formula	space group	case	functional	remark	result	measured
Ca2STe3Th	Amm2	-	r2SCAN	-	volume 34.9 Å³ per atom	-
B19 AuTi	Pmma	(100) in-plane biaxial strain of -2%	PBEsol+DMFT	-	theoretical band gap 0.00 eV	-
GaAl2N3	Immm	at 2 GPa	DSH	-	theoretical band gap 4.83 eV	GaAl2N3 (alloy, P63mc): band gap 4.87 eV (film, optical transmittance and reflectance)
AgSnY2	Fm-3m	-	HSEsol	-	density of states within about 0.2 eV of the Fermi level 0.597 states/eV per atom; mean Fermi velocity 3.708 10⁵ m/s	-
rutile VO2	P42/mnm	+1% uniaxial strain along [110]	r2SCAN	-	mean transverse strain -0.144 %	-
wurtzite MgS	P6_3mc	input structure: wurtzite (B4)	r2SCAN	-	transverse speed of sound in a polycrystal 3.195 km/s; elastic Debye temperature 378.1 K	-
HRhS2	Pmn2_1	(010) in-plane biaxial strain of -1%	HSE06+D3	-	lowest optical phonon at the zone centre (negative if imaginary) 98.36 cm⁻¹	-
Co8Pd	I4/mmm	(001) in-plane biaxial strain of +1%	HSEsol	doubtful: the cells may be in different spin or electronic states, so their differences needn't come from the stated change	volume 11.5 Å³ per atom	-
Cu5W	R32	-	SevenNet-0 (machine-learned potential)	without LO-TO splitting	highest zone-center phonon frequency 232 cm⁻¹	-
AlY2Zn3	Cm	-	HISS	-	theoretical band gap 0.00 eV	-
SbN2SeS	C2/m	-	rVV10	-	volume 24.6 Å³ per atom	-
β-W	-	(110) in-plane biaxial strain of -2.4%	r2SCAN	-	volume 15.7 Å³ per atom	unstrained W (Pm-3n): volume 16.42 Å³/atom (diffraction)
As2Cl2O6Ti	P-3	-	LDA	-	volume 18.8 Å³ per atom	-
TiAgAl	P63/mmc	-	PET-OMat-S (machine-learned potential)	without LO-TO splitting	highest zone-center phonon frequency 301 cm⁻¹	-
Cd4Hg2STe5	P3m1	(0001) in-plane biaxial strain of +1%	PBEsol	-	volume 33.0 Å³ per atom	-
SrCuO6I	P312	-	AM05	doubtful; without LO-TO splitting	highest zone-center phonon frequency 642 cm⁻¹	-